orthorhombic RuCu3Al8 in C222, no. 21, -1% biaxial strain in the (010) plane
functional: LDA
density of states within about 0.4 eV of the Fermi level: 0.391 states/eV per atom
mean in-plane stress, positive in tension: -1.998 GPa

trigonal CdSnSb2 in P3m1, no. 156, +3% uniaxial strain along [0001]
functional: PBEsol
lattice constant a: 4.563 Å
lattice constant c: 7.693 Å
density: 5.683 g/cm³
mean distance to the nearest neighbour: 2.795 Å
shortest distance from Cd to its first shell of neighbours: 2.731 Å
longest distance from Cd to its first shell of neighbours: 2.929 Å

Cu2ClBr in P3m1
functional: PET-MAD-S 1.6 (machine-learned potential)
elastic constant C44: 8.63 GPa

cubic ordered Ge0.5Si2.5N4 in F-43m, no. 216
functional: LDA
remark: doubtful: it includes the strain energy of another functional's geometry
formation energy: -1.25 eV/atom

cotunnite-type strontium hydride in Pnma, no. 62
functional: PET-OMat-S+D3(BJ) (machine-learned potential)
volume: 14.4 Å³/atom
expt.: volume 14.93 Å³/atom (293 K, diffraction)

TiSiC2 in P63mc, -1.5% uniaxial strain along [0001]
functional: PBE
remark: without LO-TO splitting
highest zone-center phonon frequency: 801 cm-1

hexagonal Ta4TiN5 in P-6m2, no. 187
functional: r²SCAN
formation energy: -1.41 eV/atom

monoclinic Ag3AuIn4N4I4 in C2, no. 5, +2.4% uniaxial strain along [010]
functional: PBE
longest distance from Au to its first shell of neighbours: 2.096 Å
mean transverse strain: -0.580 %

Mo2N in R-3m
functional: TPSS
remark: doubtful: it includes the strain energy of another functional's geometry
formation energy: -0.26 eV/atom
expt.: Mo2N (I41/amd): formation enthalpy -81.9 kJ/mol (at 298 K, by combustion calorimetry)

cubic perovskite yttrium orthoaluminate
functional: WC
calculated band gap: 2.79 eV

berthierite (FeSb2S4) in Pnma, no. 62, -1.2% biaxial strain in the (001) plane
functional: PET-OMAD-S (machine-learned potential)
energy relative to the unstrained cell: 2.084 meV/atom
mean in-plane stress, positive in tension: -1.474 GPa

SbNbSe4, sheet, +3% biaxial strain in its plane
functional: RPBE
work function: 5.35 eV

monoclinic Ga6As5Sb in Cm, no. 8
functional: PET-OMat-S (machine-learned potential)
remark: without LO-TO splitting
highest zone-center phonon frequency: 252 cm-1

tetragonal perovskite lead titanate, +3.6% uniaxial strain along [001]
functional: PBE
lattice constant a: 3.814 Å
lattice constant c: 4.937 Å
density: 7.008 g/cm³
mean distance to the nearest neighbour: 1.989 Å
shortest distance from Ti to its first shell of neighbours: 1.741 Å
longest distance from Ti to its first shell of neighbours: 1.741 Å
expt.: unstrained PbTiO3 (tetragonal, P4mm): density 7.999 g/cm³ (single crystal); unstrained PbTiO3 (P4mm): a = 3.9, c = 4.151 Å (diffraction)

rhombohedral KLaNBr in R3m, no. 160
functional: PET-OMat-S+D3(BJ) (machine-learned potential)
bulk modulus: 45 GPa

tetragonal Al4NSb3 in P-4m2, no. 115
functional: MACE-MPA-0 (machine-learned potential)
remark: doubtful: it relaxed to a cell whose proportions differ from the given one's by over 8%
volume: 23.2 Å³/atom